DFT results

When Ta₃Sn [Pm3̄n] ((110)-plane biaxial strain: -1%) is calculated with CHGNet 0.3.0 (machine-learned potential), the mean atomic volume is 19 Å^3/atom. In the lab, unstrained Ta3Sn (Pm-3n) shows a volume of 18.36 Å³/atom (diffraction).